Crystal & Space group & Method & Remark & Result & experimental value \\
\hline
MnWO4 & P2/c & DFT-r2SCAN & - & total magnetic moment per atom 0.00 μB/atom & - \\
CeZrN2Se & P3m1 & DFT-r2SCAN & - & formation energy from the elements -1.85 eV/atom & - \\
BiCdO2I & Cmcm & DFT-HSE06 & - & theoretical lowest direct bandgap 2.77 eV & BiCdO2I (alloy, I4/mmm): band gap = 2.52 eV (nanostructure, optical absorption edge) \\
GaBS2 & P3m1 & rev-vdW-DF2 & - & volume per atom 17.4 Å³ per atom & - \\
ZrHCl2 & Cmcm & r2SCAN, from the optical spectrum & - & intraband plasma frequency 2.89 eV & - \\
K3(NO2)2I & C2/m & DFT-r2SCAN & - & theoretical lowest direct bandgap 3.07 eV & - \\
BiBr2Cl & C2/m & DFT-HSE06 & - & theoretical VBM–CBM gap 3.62 eV & - \\
CsTaMoO6 & Ima2 & an independent-particle absorption spectrum (r2SCAN, shifted to G0W0's gap) & - & birefringence value (Δn) at λ = 285 nm 0.388; optical constant n at 285 nm 2.81; theoretical absorption onset offset E_onset − Eg 0.12 eV & - \\
Rb2LiVO4 & Cmc2_1 & r2SCAN+rVV10 & - & ρ 3.69 g/cc; signed distance to the hull of all other phases (positive above) -19 meV atom⁻¹; cohesive energy 4.92 eV/atom & - \\
tetragonal CrB & - & DFT-r2SCAN & the magnetic order is undecided & site magnetic moment (max.) 0.45 μ_B; saturation magnetic polarisation Js 0.00 T; absolute value of the spin polarization at EF 0.0 %; energy advantage of parallel spin alignment over the best alternative arrangement -2 meV per magnetic atom & - \\
Lu4(BO3)2(CO3)3 & C2/c & DFT-r2SCAN & - & static dielectric constant κ 9.7 & - \\
Rb2GeS2 & P2_1/m & r2SCAN+rVV10 & - & formation energy from the elements -1.08 eV/atom & - \\
Hf3ZrCN3 & Pm-3m & DFT-r2SCAN & - & smallest principal value of ħω_p 7.43 eV; total solar absorptance of a smooth, flat surface 20 %; localised surface plasmon Q factor (−ε1/ε2) for 800 nm light 5.17; 800 nm reflectivity 92 %; visible light transmittance of a film 10 nm thick 69 %; reflectivity difference ΔR between polarisations at λ = 800 nm 0 points & - \\
PtGa2Te4 & I4/m & r2SCAN, of the electrons alone, at long wavelengths & - & optical anisotropy Δn 0.017; optical refractive index 3.441 & - \\
PbThSe & P4/nmm & anisotropic Eliashberg theory in PBEsol & - & Tc (aniso. Eliashberg) 0.0 K & - \\
K4MgI6 & Im-3m & DD-r2SCANH with spin-orbit coupling & - & theoretical VBM–CBM gap 5.80 eV & - \\